Formula	Space group	System	measured	Theory	Remark	Calculated VBM–CBM gap [eV]
zinc-blende CdS	F-43m	at 4 GPa	CdS (sphalerite, F-43m) at ambient pressure: band gap = 2.42 eV (298 K)	r2SCAN+D3(BJ)	-	1.67
GeSi<sub>5</sub>N<sub>8</sub>	Pm, no. 6	+1.2% biaxial strain in the (010) plane	-	HSE06@PBE	-	5.36
Pd3IrPt2Ge3	Pm	+3% biaxial strain in the (010) plane, other dimensions held	-	r2SCAN	-	0.00
MgZn<sub>3</sub>S<sub>2</sub>Se<sub>2</sub>	P3m1, no. 156	at 2 GPa	-	HSE06@PBE	-	2.99
rutile SnO2	P42/mnm	-	band gap = 3.6 eV (rutile, direct, low temperature)	PBEsol	-	0.55
BiTeCl	P6<sub>3</sub>mc, no. 186	-	band gap = 0.7 eV (polar hexagonal layered, optical spectroscopy)	LDA (VWN)	-	1.07
SrPbAsBr	Pmm2	on the lattice of SrPbAsI	-	PBEsol+D3(BJ)	-	0.18
ScN	Fm-3m, no. 225	+2% uniaxial strain along [111], other dimensions held	unstrained ScN (Fm-3m): band gap = 0.9 eV	PBE	-	0.00
GeSi<sub>2</sub>C<sub>2</sub>Sn	P3m1, no. 156	+0.8% uniaxial strain along [11-20]	-	PBE	-	0.00
MoPtNi	Imm2	-1% uniaxial strain along [001]	-	PBEsol	-	0.00
wurtzite SiC	-	-	band gap = 3.3 eV (2H, indirect)	PBE	-	2.28
Ba<sub>3</sub>ZrHf<sub>2</sub>O<sub>9</sub>	P4/mmm, no. 123	-	-	HSE06@PBE	-	5.23
ZnSeCl	P2<sub>1</sub>/m, no. 11	on the lattice of ZnSCl	-	r2SCAN+D3(BJ)	-	0.00
Hf<sub>4</sub>AuCuAl<sub>6</sub>	C2/m, no. 12	-0.5% biaxial strain in the (001) plane	-	LDA	-	0.00
Pb<sub>2</sub>ZrTiO<sub>6</sub>	P4mm, no. 99	-3% uniaxial strain along [110]	-	PBEsol0	-	3.53
SnZnO<sub>2</sub>	P4mm, no. 99	-	-	r2SCAN+rVV10	-	1.76
Zr<sub>2</sub>NO	R-3m, no. 166	at 5 GPa	-	PBEsol	-	0.00
GeSi2O6	C222	+2% uniaxial strain along [001]	-	r2SCAN	-	4.89
Sc2Ge2Se5	P-3m1	-	-	rev-vdW-DF2	-	0.82
Sn2GeSi	P3m1	-	-	HSE06	-	0.31
BiSb<sub>3</sub>Te<sub>6</sub>	Pm, no. 6	-2% uniaxial strain along [010]	unstrained BiSb3Te6 (alloy, R-3m): band gap = 0.17 eV (FTIR absorption edge)	r2SCAN+D4	doubtful: so small a gap may close between the k-points	0.02
SnO	-	freestanding sheet	-	RPBE	-	2.92
cubic CsO<sub>4</sub>Cl	F-43m, no. 216	-	-	HSE06	-	7.09
BiScSeTe<sub>2</sub>	-	freestanding sheet, +4.8% uniaxial strain along a shortest lattice vector, other dimensions held	-	PBE	-	0.76